First-principles data

## triclinic NaH2As3O9 (space group P-1, no. 2), neutral vacancy on the hydrogen sublattice (VH) (site 2 of 2), 30-atom supercell
GGA-PBEsol results
M_tot per cell: 0.999 μB
largest on-site spin moment: 0.407 μB

## VSe2, sheet, under +1.5% of biaxial strain in its plane
HSE06 hybrid DFT results
remark: not the ground state; doubtful: this k-mesh is coarse for a metal
electron work function: 4.74 eV

## rhombohedral SnSi3 (space group R3, no. 146), neutral antisite silicon on the tin sublattice (SiSn) (site 3 of 3), 24-atom supercell
GGA-PBE results
average displacement of first-nearest-neighbor atoms away from the defect site: -0.177 Å
maximum host-atom displacement Δr_max: 0.181 Å

## orthorhombic ScNb2VB4 (space group Amm2, no. 38)
r2SCAN meta-GGA results
volume per atom: 11.1 Å³/atom

## PdNiGe (space group Pmn21), (100) surface, 3.9 Å film
GGA-PBE results
average DOS within approximately ±0.2 eV of the Fermi level: 0.884 states/eV per atom

## NaMnP (space group P4/nmm), (100) surface, 3.8 Å film
GGA-PBE results
average DOS within approximately ±0.2 eV of the Fermi level: 0.640 states/eV per atom
spin polarisation near the Fermi level: -64.81 %
largest on-site spin moment: 2.608 μB

## monoclinic In2Ga2P3Bi (space group Cm, no. 8)
GGA-PBEsol results
lattice constant a: 13.86 Å
lattice parameter b: 4.090 Å
c-axis lattice parameter: 7.231 Å
ρ_calc: 5.521 g/cm³
average nearest-neighbor distance ⟨d_NN⟩: 2.459 Å
conventional-cell β: 99.98 °

## α-argentic fluoride
PBE+D3(BJ) results
volume per atom: 14.4 Å³/atom
expt.: volume 13.59 Å³/atom (diffraction)

## Mg4SO3 (space group Pm-3m)
GGA-PBE results
ρ_calc: 3.066 g/cm³
average nearest-neighbor distance ⟨d_NN⟩: 2.290 Å
lattice constant a: 4.579 Å
average distance from O to its 6 nearest neighbors: 2.290 Å
average distance from S to its 6 nearest neighbors: 2.290 Å

## trigonal TaWSSe3 (space group P3m1, no. 156), tantalum-site bismuth (BiTa), substituted fraction x = 1/4
r²SCAN+D3(BJ)-ATM results
average DOS within approximately ±0.4 eV of the Fermi level: 0.200 states/eV per atom

## scheelite-type KO4I
DFT-LDA results
calculated max. energy gap near E_F: 2.680 eV
calculated energy gap between occupied and unoccupied states: 1.860 eV

## tetragonal PtSi4 (space group P4/nbm, no. 125), neutral vacancy on the platinum sublattice (VPt), 40-atom supercell
GGA-PBE results
average DOS within approximately ±0.4 eV of the Fermi level: 0.380 states/eV per atom

## B2 ScAl (space group Pm-3m, no. 221)
GGA-PBE results
average DOS within approximately ±0.4 eV of the Fermi level: 0.482 states/eV per atom

## 2H-SnS2 (space group P-3m1), Ga substituting for Sn, 1 in 9
PBE+D3(BJ) results
energy of substitution: 0.78 eV

## orthorhombic Ba2Ge (010) (space group Pnma, no. 62), thickness t = 5.5 Å
GGA-PBE results
surface energy: 0.28 J/m^2

## tetragonal ZnAlGaSe4 (space group I-4, no. 82)
HSE06@PBE results
calculated max. energy gap near E_F: 2.880 eV
calculated energy gap between occupied and unoccupied states: 2.880 eV

## rhombohedral InAl3O6 (space group R3, no. 146), neutral vacancy on the aluminum sublattice (VAl) (site 2 of 3), supercell size: 40 atoms, reference: pure elements
GGA-PBEsol results
formation enthalpy: 12.20 eV

## rhombohedral PbCdSeTe (11-20) (space group R3m, no. 160), thickness t = 8.7 Å
revTPSS results
ionization potential: 5.16 eV

## ZrNb3Si2C6 (space group P3m1), N substituting for C (site 3 of 6), 1 in 18
r2SCAN meta-GGA results
remark: doubtful: the average over energy may be far from the value at the Fermi level itself, and can even change the other way
average DOS within approximately ±0.4 eV of the Fermi level: 0.272 states/eV per atom

## TiS2 (space group Pca21), (010) surface, 11.8 Å film
GGA-PBE results
average nearest-neighbor distance ⟨d_NN⟩: 2.337 Å
film thickness (nucleus to nucleus): 10.92 Å
smallest interatomic separation: 2.265 Å

## HfWC (space group P3m1)
GGA-PBE results
remark: without LO-TO splitting
highest optical phonon frequency at Γ: 637 cm^-1

## Sn4SSe2Te (space group Pmmm)
GGA-PBEsol results
E_f: -0.39 eV/atom

## monoclinic SnGeS2Se2 (space group P21/m, no. 11)
DFT-LDA results
remark: doubtful: the gap is so narrow that the bands may be inverted
effective mass of electrons: 0.31 m₀

## rhombohedral GeBi2Te4 (space group R-3m, no. 166), two-dimensional structure, 1L
vdW-DF-cx results
electron affinity: 4.19 eV